When orthorhombic HfV2Al3In (space group Fmm2) is calculated with PET-OMat-S (machine-learned potential), the shear modulus (Hill average) is 71.03 GPa, the Young's modulus (Hill average) is 177.7 GPa, the highest zone-centre vibration of the computed cell is 364.7 cm⁻¹, the energy of mixing from HfV2In4 and HfV2Al4 in the I4/mmm structure is 26.68 meV/atom, the Poisson's ratio (Hill average) is 0.251 and the longitudinal speed of sound in a polycrystal is 5.630 km/s.
When tetragonal BaMgCu (space group P4/nmm) is calculated with r²SCAN, the density of states within about 0.4 eV of the Fermi level is 0.706 states/eV per atom.
We ran r²SCAN on SrAu3Zn2 (space group P6/mmm) and found that its volume is 20.1 Å³/atom.
We ran rVV10 on 1T-SnS2 (remark: without LO-TO splitting) and found that its highest zone-center phonon frequency is 313 cm-1. Measurements on it find a highest zone-centre phonon of 339 cm⁻¹ (single crystal, room-temperature far-infrared reflectivity).
When rhombohedral TiSiC2 (space group R3m) (at 3 GPa) is calculated with r2SCAN-L, the volume is 11.5 Å³/atom.
We ran HSE on tetragonal CsMg4P3 (space group P4/mmm) (on the lattice of CsMg4As3) and found that its calculated smallest direct gap is 2.281 eV.
When Na2YScSe2S2 (space group P2/m) is calculated with MACE-MPA-0 (machine-learned potential), the bulk modulus is 41 GPa.
When SrGeP (space group P4/nmm) is calculated with MACE-MPA-0 (machine-learned potential), the formation energy is -0.67 eV/atom.
We ran r²SCAN on CaLaPdAu (space group Amm2) and found that its phonon-limited resistivity at 300 K is 27.0 μΩ cm.
We ran r²SCAN on tetragonal SrPd2Au4 (space group I4/mmm) and found that its phonon-limited resistivity at 300 K is 14.5 μΩ cm.
We ran HSE12s on cubic LuNi4Ge (space group F-43m) (on the lattice of LuNi4Sn) and found that its density of states within about 0.2 eV of the Fermi level is 0.534 states/eV per atom.
We ran optB86b-vdW on rhombohedral ordered InP0.25Sb0.75 (space group R3m) (-1.5% biaxial strain in the (0001) plane) and found that its calculated band gap is 0.00 eV.
We ran r²SCAN on Ir7Rh (space group Fm-3m) and found that its density of states within about 0.2 eV of the Fermi level is 0.933 states/eV per atom.
When monoclinic K2AcLaSe4 (space group P2/m) is calculated with MACE-MPA-0 (machine-learned potential), the shear modulus (Hill average) is 17.51 GPa, the Young's modulus (Hill average) is 44.03 GPa, the Poisson's ratio (Hill average) is 0.257, the longitudinal speed of sound in a polycrystal is 3.406 km/s, the transverse speed of sound in a polycrystal is 1.947 km/s and the elastic Debye temperature is 198.5 K.
We ran LDA on orthorhombic Zr2PtPd (space group Cmmm) and found that its formation energy is -0.80 eV/atom.
When cubic IrRhZnSi (space group F-43m) is calculated with r²SCAN, the formation energy is -0.57 eV/atom.
We ran GGA-PBEsol on YPt2Zn (space group P4/mmm) (remark: without LO-TO splitting) and found that its highest zone-center phonon frequency is 212 cm-1.
When rhombohedral MgZnSSe (space group R3m) (at 0.5 GPa) is calculated with LDA, the volume is 22.1 Å³/atom.
When cubic BaRaCaSeO6 (space group F-43m) (on the lattice of BaRaCaTeO6) is calculated with WC, the calculated smallest direct gap is 1.759 eV.
When trigonal ScInAlN3 (space group P-3m1) is calculated with r²SCAN (remark: without LO-TO splitting), the highest zone-center phonon frequency is 719 cm-1.
When LuRhF6 (space group R-3) is calculated with r2SCAN+SOC, the formation energy is -3.05 eV/atom.
We ran r²SCAN on rhombohedral Ag2ZrCl6 (space group R-3) and found that its lowest optical phonon at the zone centre (negative if imaginary) is 32.11 cm⁻¹, its mean electronic relative permittivity is 3.809, its long-wavelength refractive index (mean over directions) is 1.952 and its birefringence (extraordinary less ordinary index) is 0.039.
We ran mBEEF on cubic TaTiW2 (space group Fm-3m) and found that its calculated band gap is 0.00 eV.
We ran rev-vdW-DF2 on CdPbSSe (space group P-6m2) and found that its volume is 25.7 Å³/atom.